First-principles data

| formula | symmetry | case | method | remark | result | measured |
|---|---|---|---|---|---|---|
| KBa$_4$P$_3$O | I4/mcm | - | revPBE+D3(BJ) | doubtful: it includes the strain energy of another functional's geometry | formation enthalpy -1.33 eV per atom | - |
| ErNi3Al9 | R32 | - | DFT (PBE) | - | unit-cell edge length a 7.270 Å; lattice parameter c 27.38 Å | a = 7.272, c = 27.346 Å (single crystal, 293 K, single-crystal X-ray diffraction) |
| TiMoN$_2$ | P$\bar{6}$m2 | at p = 6 GPa | DFT (PBEsol) | without LO-TO splitting | highest-frequency Γ mode without LO–TO splitting 632 cm⁻¹ | - |
| chalcopyrite AgGaSe2 | I-42d | - | DFT-LDA | doubtful: the gap is so narrow that the bands may be inverted | electron band mass 0.05 mₑ | - |
| CdZnSe$_2$ | P6$_3$mc | - | Stillinger-Weber (force field) | - | volume per atom 25.1 A^3/atom | - |
| InGa$_2$As$_2$Sb | Imm2 | - | r2SCAN meta-GGA | - | wavenumber of the lowest-lying optical phonon at the Brillouin zone centre (negative if imaginary) 45.95 cm⁻¹ | - |
| Nb$_2$Zr$_2$C$_3$N | R$\bar{3}$m | - | PET-MAD-S 1.6 (machine-learned potential) | - | volume per atom 12.0 A^3/atom | - |
| CaZnAsI | R3m | - | DFT (PBE) | - | bulk modulus B$_0$ 20 GPa | - |
| Bi$_2$Te$_3$ | R$\bar{3}$m | biaxially strained by -2.25% in the (0001) plane | DFT (PBEsol) | - | hole effective mass m$_h$* harmonically averaged over directions 0.060 mₑ | unstrained Bi2Te3 (R-3m): hole mass 0.2 m_e (300 K) |
| Sc$_3$Al$_2$InN$_6$ | P$\bar{1}$ | P$\bar{1}$ configuration, 43% heteroatomic pairs | r2SCAN meta-GGA | - | formation enthalpy -1.47 eV per atom | - |
| La$_2$CoCuSb$_4$ | P$\bar{4}$m2 | biaxially strained by -0.75% in the (001) plane | DFT (PBEsol) | - | volume per atom 23.6 A^3/atom | - |
| Mn2FeTe3 | R32 | -2.25% biaxial strain in the (0001) plane | DFT (PBE) | - | N(E) within ~0.4 eV of E$_F$ 1.011 states/eV per atom; spin polarisation in the vicinity of the Fermi level -38.05 %; largest local spin magnetic moment μ$_{spin}$ 3.611 μ_B; strain energy 5.342 meV per atom; ⟨σ$_∥$⟩ (tension positive) -1.791 GPa | - |
| HfTi2N2O | I4mm | - | DFT (PBE) | doubtful: it includes the strain energy of another functional's geometry | formation enthalpy -1.90 eV per atom | - |
| Y$_2$ReO$_5$ | P4/n | - | MACE-MPA-0 (machine-learned potential) | - | formation enthalpy -2.95 eV per atom | - |
| Hg3SeTe2 | P-3m1 | - | DFT (PBEsol) | - | formation enthalpy -0.07 eV per atom | - |
| LaCo$_2$As$_2$ | I4/mmm | - | DFT (PBEsol) | doubtful: it includes the strain energy of another functional's geometry | formation enthalpy -0.78 eV per atom | - |